DFT results

Mn₂NiAgAl₄ (space group Pmmm, #47) | DFT-r2SCAN | net magnetic moment 0.70 μB/atom
In7P6As (space group Imm2) | DFT-PBE | volume 26.8 Å³/atom
wurtzite GaN (space group P6₃mc, #186) | GFN1-xTB (tight binding) | volume 13.0 Å³/atom; vs experimental value: volume 11.52 Å³/atom (diffraction)
ordered Ta₀.₅Nb₀.₅HfGe₂ (space group Pmmm, #47), +2.4% biaxial strain in the (001) plane | DFT-r2SCAN | volume 18.1 Å³/atom
ordered Ba₀.₅Sr₀.₅F₂ (space group P4/mmm, #123) | DFT-PBEsol | computed band gap 6.43 eV
Hf₅CN₄ (space group R3̄m, #166), +1.5% uniaxial strain along [1-100] | PET-MAD-S 1.6 (machine-learned potential) | energy relative to the unstrained cell 2.378 meV/atom | uniaxial stress, positive in tension 4.454 GPa
MgCrBO₄ (space group Ccc2, #37) | PBE+U | volume 11.1 Å³/atom
La3Al3N2O6 (space group Cm) | HSE06@PBE | computed smallest direct gap 3.804 eV